{"formula": "lanthanum trialuminide", "sg": "No. 59", "xc": "PBEsol", "volume [Å³ per atom]": 21.5}
{"formula": "SrAg₅", "sg": "No. 216", "case": "at p = 2 GPa", "xc": "HISS", "volume [Å³ per atom]": 20.9, "lab value": "SrAg5 (P6/mmm) at ambient pressure: volume 21.29 Å³/atom (diffraction)"}
{"formula": "SbInO₃", "sg": "No. 33", "xc": "r²SCAN+D3(BJ)-ATM", "volume [Å³ per atom]": 13.7}
{"formula": "MgCdHg2Se4", "sg": "I-42m", "case": "-0.8% uniaxial strain along [100]", "xc": "PBEsol", "volume [Å³ per atom]": 27.9}
{"formula": "trimagnesium diantimonide", "sg": "No. 164", "case": "uniaxial strain ∥ [0001]: +1%", "xc": "LDA", "volume [Å³ per atom]": 25.5, "lab value": "unstrained Mg3Sb2 (P-3m1): volume 26.18 Å³/atom (diffraction)"}
{"formula": "MoV₂S₄Se₂", "sg": "No. 164", "xc": "r²SCAN+rVV10", "remark": "doubtful", "volume [Å³ per atom]": 18.7}
{"formula": "Bi₂Se₂Te", "sg": "No. 160", "xc": "PET-OMat-S+D3(BJ) (machine-learned potential)", "volume [Å³ per atom]": 30.1, "lab value": "Bi2Se2Te (R-3m): volume 29.43 Å³/atom (diffraction)"}
{"formula": "GaAl₄P₅", "sg": "No. 160", "xc": "PET-OMAD-S+D3(BJ) (machine-learned potential)", "volume [Å³ per atom]": 19.9}
{"formula": "Ca₂N₂S", "sg": "No. 15", "xc": "r²SCAN+SOC", "volume [Å³ per atom]": 17.4}
{"formula": "Na₂Pt", "sg": "No. 225", "xc": "LDA", "volume [Å³ per atom]": 23.8}
{"formula": "LiGeP", "sg": "No. 160", "xc": "PBEsol", "volume [Å³ per atom]": 22.8}
{"formula": "Mg4ZnCdSe6", "sg": "P1", "xc": "r2SCAN", "volume [Å³ per atom]": 26.1}
{"formula": "NaCl-type strontium monoselenide", "xc": "LDA", "volume [Å³ per atom]": 28.9, "lab value": "volume 30.23 Å³/atom (diffraction)"}
{"formula": "SrLaSbS", "sg": "R3m", "xc": "HSE06", "volume [Å³ per atom]": 31.7}
{"formula": "In₃AlAs₄", "sg": "No. 156", "case": "under biaxial strain of +1.5% in the (0001) plane", "xc": "r²SCAN+D3(BJ)-ATM", "volume [Å³ per atom]": 27.3}
{"formula": "Zr₃Ti₃AgIn", "sg": "No. 146", "xc": "HSE06", "volume [Å³ per atom]": 19.6}
{"formula": "tetragonal CHN", "sg": "No. 107", "case": "at p = 4.5 GPa", "xc": "vdW-DF-C09", "volume [Å³ per atom]": 9.1}
{"formula": "Cu2CdSiSSe3", "sg": "Cm", "case": "-0.8% uniaxial strain along [100]", "xc": "PET-MAD-S 1.6+D3(BJ) (machine-learned potential)", "volume [Å³ per atom]": 21.1}
{"formula": "A15 Ta₃Au", "xc": "r²SCAN-L", "volume [Å³ per atom]": 17.9, "lab value": "volume 17.78 Å³/atom (diffraction)"}
{"formula": "dinickel silicide", "sg": "No. 189", "xc": "PET-OMat-S (machine-learned potential)", "volume [Å³ per atom]": 11.0, "lab value": "Ni2Si (P63/mmc): volume 10.51 Å³/atom (diffraction)"}
{"formula": "CsZn2BO3Cl2", "sg": "R32", "case": "-1.5% biaxial strain in the (0001) plane", "xc": "r2SCAN", "volume [Å³ per atom]": 22.9}
{"formula": "ZrSc₇Bi₄", "sg": "No. 121", "xc": "HSE06", "volume [Å³ per atom]": 24.3}
{"formula": "BaSiO3", "sg": "R-3m", "case": "+1.2% biaxial strain in the (11-20) plane", "xc": "PBEsol", "volume [Å³ per atom]": 11.9}
{"formula": "hafnium(IV) sulfide", "sg": "No. 166", "case": "at p = 1 GPa", "xc": "rev-vdW-DF2", "volume [Å³ per atom]": 22.1}
{"formula": "SiSe2", "sg": "C222", "xc": "HSE06+D3(BJ)", "volume [Å³ per atom]": 23.4, "lab value": "SiSe2 (Ibam): volume 28.25 Å³/atom (diffraction)"}
{"formula": "Sr₃Zn₃BiAs₂H₃", "sg": "No. 146", "xc": "PBEsol", "volume [Å³ per atom]": 19.2}
{"formula": "barium monotelluride", "sg": "No. 221", "case": "under biaxial strain of -0.5% in the (001) plane", "xc": "vdW-DF-cx", "volume [Å³ per atom]": 36.7, "lab value": "unstrained BaTe (Fm-3m): volume 42.62 Å³/atom (diffraction)"}
{"formula": "RhNiSi₄", "sg": "No. 166", "xc": "LDA", "volume [Å³ per atom]": 13.7}
{"formula": "ZrNiAl-type YPdAl", "xc": "PET-OMAD-S (machine-learned potential)", "volume [Å³ per atom]": 19.4}
{"formula": "Ba₂CaMgC₄O₁₂", "sg": "No. 6", "xc": "SevenNet-l3i5+D3(BJ) (machine-learned potential)", "volume [Å³ per atom]": 12.9}
{"formula": "NiPtB₂", "sg": "No. 119", "case": "at p = 4.5 GPa", "xc": "HISS+SOC", "volume [Å³ per atom]": 11.8}
{"formula": "La₂Bi₂O₄SeS", "sg": "No. 6", "xc": "HSE06", "volume [Å³ per atom]": 20.6}